Computed values

[optB88-vdW] tetragonal Ga₃Nb₅ (I4/mcm): V/N = 17.0 Å^3/atom [experiment: volume = 16.78 Å³/atom (diffraction)]
[revPBE] B2 RhSc: V/N = 17.1 Å^3/atom [experiment: volume = 16.45 Å³/atom (diffraction)]
[DFT-PBEsol] FeSO4 (Pnma): computed band gap = 0.14 eV
[DFT (r2SCAN)] orthorhombic B₁₁Ba₄FO₂₀ (Cmc2₁): atomization energy per atom = 6.62 eV per atom
[r2SCAN0] CsLu7Se11 (Cmce): computed band gap = 3.31 eV
[DFT-PBE] zinc-blende CdSe: computed smallest direct band-gap energy Eg,dir = 0.49 eV [experiment: band gap = 1.67 eV (zincblende)]
[vdW-DF-cx] cubic AuNb₃ (Pm3̄n): cell parameter a = 5.184 Å [experiment: a = 5.203 Å (A15, arc-melted, annealed in vacuum 1 week at 1400 C)]
[HSE06+D3] tetradymite-type Sb₂SeTe₂ (R3̄m): V/N = 29.6 Å^3/atom [experiment: volume = 30.32 Å³/atom (302 K, diffraction)]
[DFT-PBE] cubic AsGa: cell parameter a = 5.742 Å [experiment: a = 5.65 Å (300 K)]
[vdW-DF3-opt2] tetragonal BaMn₂P₂ (I4/mmm): G (polycrystalline average) = 50.4 GPa, E (polycrystalline average) = 128 GPa, ν_iso = 0.270, elastic stiffness constant C11 = 150 GPa, elastic stiffness constant C12 = 74.4 GPa, elastic stiffness constant C13 = 67.3 GPa
[vdW-DF2] orthorhombic CsHO (Cmc2₁): computed band gap = 3.36 eV
[rVV10] rock-salt CsF: V/N = 26.9 Å^3/atom [experiment: volume = 27.11 Å³/atom (diffraction)]
[MS2] vacancy-ordered double perovskite Br₆Rb₂Sn: cell parameter a = 10.797 Å [experiment: a = 10.6 Å (J1_1 (K2PtCl6 type), diffraction)]
[r2SCAN0] zincochromite (Cr₂O₄Zn): Cr spin moment = 2.47 μB
[BLYP] NiSO4 (Cmcm): cell parameter a = 5.243 Å, b lattice parameter = 8.075 Å, c-axis lattice parameter = 6.557 Å [experiment: a = 5.155, b = 7.842, c = 6.338 Å (diffraction, on the paper's own axes)]
[rVV10] tetragonal Ba₂Cl₂Cu₃O₄ (I4/mmm): Cu spin moment = 0.45 μB [experiment: ordered moment = 0.58 μB (for Cu, 5 K, neutron powder diffraction)]
[DFT-PBEsol] rhombohedral AsSb (R3m): cell parameter a = 4.061 Å, c-axis lattice parameter = 10.523 Å [experiment: a = 4.066, c = 10.889 Å (single crystal, 295 K, single-crystal X-ray diffraction)]
[hybrid DFT (HSE06)] tetragonal SiU₃ (remark: in its own antiferromagnetic order): net spin moment = 0.00 Bohr magnetons per atom
[r2SCAN+D3] cubic Cu₂NiSn (Fm3̄m): E_f = 0.06 eV per atom [experiment: Cu2NiSn (alloy, Fm-3m): formation enthalpy = -56.39 kJ/mol (298 K, tin solution drop calorimetry)]
[optB88-vdW] monoclinic IrNa₂O₃ (C2/m) (remark: the same as without the splitting, since it is a metal in optB88-vdW): highest zone-centre mode frequency (LO/TO splitting included) = 525 cm⁻¹
[DFT (LDA)] scheelite-type CaMoO4 (I41/a): cell parameter a = 5.134 Å, c-axis lattice parameter = 11.066 Å [experiment: a = 5.226, c = 11.43 Å (scheelite, 298 K, X-ray diffraction)]
[rev-vdW-DF2] orthorhombic EuF₃: cell parameter a = 6.653 Å, b lattice parameter = 7.048 Å, c-axis lattice parameter = 4.388 Å [experiment: a = 6.623, b = 7.018, c = 4.396 Å (293 K, X-ray diffraction, on the paper's own axes)]
[RPBE] orthorhombic CaMgSi (Pnma): V/N = 23.7 Å^3/atom [experiment: volume = 22.93 Å³/atom (296 K, diffraction)]
[vdW-DF3-opt2] pyrochlore O₇Ti₂Y₂ (Fd3̄m): E_f = -3.58 eV per atom [experiment: formation enthalpy = -3874 kJ/mol (298 K)]
[r2SCANh] orthorhombic ClCrO (Pmmn): cell parameter a = 3.188 Å, b lattice parameter = 3.856 Å, c-axis lattice parameter = 8.027 Å [experiment: a = 3.179 Å (on the paper's own axes)]
[PET-OMATPES (a learned potential that was trained on r2SCAN), at its own relaxed structure and not DFT's] scheelite-type PbWO4 (I41/a): E_f = -2.04 eV per atom [experiment: formation enthalpy = -1121 kJ/mol (298 K, Kubaschewski's thermochemical tables)]
[r2SCAN+D3] Cr3Si (Pm-3n): E_f = -0.21 eV per atom [experiment: formation enthalpy = -33.7 kcal/mol (cubic)]
[DFT (r2SCAN)] cubic K₂Te (Fm3̄m): E_f = -1.23 eV per atom
[hybrid DFT (HSE06)] monoclinic B₂S₃ (P2₁/c): computed smallest direct band-gap energy Eg,dir = 3.51 eV
[revPBE] B2 AgSc: V/N = 20.8 Å^3/atom [experiment: volume = 19.86 Å³/atom (diffraction)]
[DFT-PBEsol] YCu2 (Imma): E_f = -0.25 eV per atom
[hybrid DFT (HSE06)] fluorite-type LuH2 (Fm-3m): V/N = 10.6 Å^3/atom [experiment: volume = 10.62 Å³/atom (diffraction)]